Crystal	Symmetry	Functional	Remark	Energy of formation [eV per atom]	lab value
Ca₆PAs₃	R-3m	PET-MAD-S 1.6 (machine-learned potential)	-	-1.09	-
Hg7S4Se3	R3m	PET-MAD-S 1.6+D3(BJ) (machine-learned potential)	-	-0.25	-
V₆SbN₂	P312	PET-OMAD-S (machine-learned potential)	-	-0.37	-
LiGa₂As₂	Cmmm	DFT (PBEsol)	doubtful: it includes the strain energy of another functional's geometry	-0.02	-
KTl₂AsO₄	I-42m	PBE+D3(BJ)	doubtful: it includes the strain energy of another functional's geometry	-1.21	-
In₂PAs	P3m1	PBE+D3(BJ)	-	-0.20	-
BaCaZr₂O₆	P4/mmm	MACE-MPA-0 (machine-learned potential)	-	-3.30	-
WVO4	P2/m	RPBE	doubtful: it includes the strain energy of another functional's geometry	-2.05	-
TiMo₂N₃	P-6m2	MACE-MPA-0 (machine-learned potential)	-	-0.76	-
Ni2In-type magnesium stannide	P6₃/mmc	revTPSS	-	-0.17	Mg2Sn (antifluorite, Fm-3m): formation enthalpy = -76.57 kJ/mol (300 K)
Al2Pt	P4/mmm	vdW-DF-C09	-	-0.53	Al2Pt (Fm-3m): formation enthalpy = -252 kJ/mol, or -0.8706 eV/atom (quoted from the de Boer and Pretorius compilations)
MoReTe₄	P-6m2	DFT-LDA	doubtful: it includes the strain energy of another functional's geometry	-0.04	-